DFT results

compound & space group & case & method & remark & result & experiment \\
\hline
BInP2 & #160 & ε_biax = -1.2% in the (0001) plane & PBE & - & volume 18.2 Å³ per atom & - \\
GeIn2Na2S6 & #9 & uniaxial [001] strain of -0.8% & PBEsol & - & longest distance from Ge to its first shell of neighbours 2.242 Å; mean transverse strain 0.203 % & - \\
Si4N4SO & Cm & - & SevenNet-0+D3(BJ) (machine-learned potential) & - & bulk modulus 118 GPa & - \\
TlHF2 & P4/mmm & - & PBE & - & density 5.355 g/cm³; mean distance to the nearest neighbour 2.058 Å; lattice constant a 4.490 Å; lattice constant c 3.744 Å; mean distance from the Tl site to its 2 nearest neighbours 1.872 Å & - \\
copper(II) selenate & #63 & - & PET-OMat-S (machine-learned potential) & - & volume 12.7 Å³ per atom & - \\
Ge2SbTe5Ti & #156 & uniaxial [11-20] strain of -2% & rev-vdW-DF2 & - & volume 27.9 Å³ per atom & - \\
GePH6F & - & sheet & TPSS & doubtful & ionization potential 7.10 eV & - \\
Ba2O6RuTi & #123 & ε_biax = -1.5% in the (001) plane & HSE06 & doubtful & largest spin moment on one atom 1.384 μB & - \\
hexagonal GST-147 & #164 & (0001) in-plane biaxial strain of +2%, no out-of-plane cell relaxation & HSE06@PBE & doubtful: the step to a band edge, which was taken from another method's bands, may not hold here & calculated smallest direct gap 0.265 eV & - \\
AsSbSeTe2 & Imm2 & - & PET-OMat-S (machine-learned potential) & - & volume 29.0 Å³ per atom & - \\
Al4GaN6Y & #8 & (100) in-plane biaxial strain of +4.5%, no out-of-plane cell relaxation & PBE & - & calculated smallest direct gap 2.295 eV & - \\
CoNi3GeSi3 & Pm & - & MACE-MPA-0 (machine-learned potential) & - & lowest optical phonon at the zone centre (negative if imaginary) 133.4 cm⁻¹ & - \\
CoMnO6Sn2 & #146 & ε_biax = +3% in the (0001) plane & CHGNet 0.3.0 (machine-learned potential) & not the ground state & energy relative to the unstrained cell 12.06 meV/atom; mean in-plane stress, positive in tension 5.476 GPa & - \\
HfPtS4 & - & sheet, +0.5% biaxial strain in its plane & PBEsol & - & ionization potential 6.05 eV & - \\
ordered In0.5Ga0.5P & #156 & +3% [11-20]/[1-100] shear strain & PBEsol & without LO-TO splitting & top optical phonon 353 cm⁻¹ & unstrained In0.5Ga0.5P (alloy, F-43m): highest zone-centre phonon = 372 cm⁻¹ (infrared transmission) \\
Cu2NiPbS4 & #82 & uniaxial [001] strain of +0.8% & PBEsol & - & lattice constant a 5.401 Å; lattice constant c 10.48 Å; density 5.660 g/cm³; mean distance to the nearest neighbour 2.252 Å; shortest distance from S to its first shell of neighbours 2.171 Å; longest distance from S to its first shell of neighbours 2.266 Å & - \\
ordered Ge2.5Si0.5N4 & #6 & +2.4% [010]/[001] shear strain & PBE & - & mean distance to the nearest neighbour 1.818 Å; shortest distance from Si to its first shell of neighbours 1.748 Å; longest distance from Si to its first shell of neighbours 1.797 Å & - \\
CuO4Zn3 & #8 & - & PBEsol & - & density 5.726 g/cm³; mean distance to the nearest neighbour 1.956 Å; lattice constant a 11.86 Å; lattice constant b 3.210 Å; lattice constant c 5.590 Å; β of the conventional cell 118.1 ° & - \\
WMoCu5Ir & Amm2 & - & PET-OMat-S (machine-learned potential) & - & energy of formation 0.25 eV per atom & - \\
CoPd & #164 & ε_biax = -3% in the (0001) plane & PBE & not the ground state & largest spin moment on one atom 1.828 μB; energy relative to the unstrained cell 28.04 meV/atom; mean in-plane stress, positive in tension -11.98 GPa & unstrained CoPd (alloy, Fm-3m): ordered moment = 2 μB (for Co, neutron diffuse scattering) \\
ordered Ge0.25Si0.75 & #115 & ε_biax = +2% in the (100) plane & HSE06@PBE & - & calculated band gap 0.77 eV & - \\
rutile titania & #136 & - & GFN1-xTB (tight binding) & - & energy relative to the P3121 structure -118.0 meV/atom & - \\
N3Ta2V & #174 & - & MACE-MPA-0 (machine-learned potential) & - & bulk modulus 244 GPa & - \\
zinc telluride & #216 & - & Stillinger-Weber (force field) & - & shear modulus (Hill average) 19.99 GPa; Young's modulus (Hill average) 53.05 GPa; elastic constant C11 72.97 GPa; elastic constant C12 40.18 GPa; elastic constant C44 22.81 GPa & shear modulus = 23.4 GPa, Young's modulus = 60 GPa (polycrystal, 298 K), C11 = 71.3 GPa (cubic), C12 = 40.78 GPa (cubic, single crystal, 298 K), C44 = 31.2 GPa (300 K) \\